Th7Fe3 (P63mc): theory against experiment

Debye temperature
- calculated, r2SCAN: 143 K
- expt.: 152 K (from the low-temperature heat capacity, on a polycrystal)

Band gap
- calculated, PBE: 0.00 eV
- calculated, r2SCAN: 0.00 eV
- expt.: 0 eV (D10_2, a metal, no gap)